Computed values

Rh2O3(II) / DFT (r2SCAN) / cell length a 7.266 Å / lattice parameter b 5.183 Å / cell parameter along the c axis 5.389 Å; vs measured: a = 7.243, b = 5.169, c = 5.381 Å (diffraction, on the paper's own axes)
MgGa3 [Pm-3m], (111) surface, 7.2 Å film / hybrid DFT (HSE06) (remark: doubtful: the k-mesh, or the interpolation on it, may be too coarse) / average DOS within approximately ±0.2 eV of the Fermi level 0.429 states/eV per atom
Ta5WSn2 [P-4m2, No. 115] / RPA@r2SCAN / ΔE_mix vs. Pm-3n W3Sn and Pm-3n Ta3Sn -42.96 meV/atom
Pt2NiSi4 [R-3m], (10-11) surface, 9.7 Å film / r2SCAN+rVV10 / average DOS within approximately ±0.2 eV of the Fermi level 0.376 states/eV per atom
LaCu2F6 [C2/m, No. 12], (010) facet, film thickness 4.1 Å / DFT (r2SCAN) / nearest-neighbor distance averaged over all atoms 1.997 Å / film thickness measured between the outermost atomic centers 3.026 Å / shortest nearest-neighbor distance 1.920 Å
Sc2V2O7 [C2/m], S substituting for O (2-fold site), 14.3% S / LAK / total spin moment per cell 2 Bohr magnetons / maximum local spin moment 1.037 Bohr magnetons
Ni2ZrGe2 [P4/nmm, No. 129], (100) facet, film thickness 3.8 Å / hybrid DFT (HSE06) / calculated VBM–CBM gap 0.00 eV
Sc6RuCo [I4/mmm, No. 139], v_Sc⁰ (4-fold site), supercell size: 32 atoms, reference: pure elements / DFT (r2SCAN) (remark: doubtful: it includes the strain energy of another functional's geometry) / formation energy E_f 2.72 eV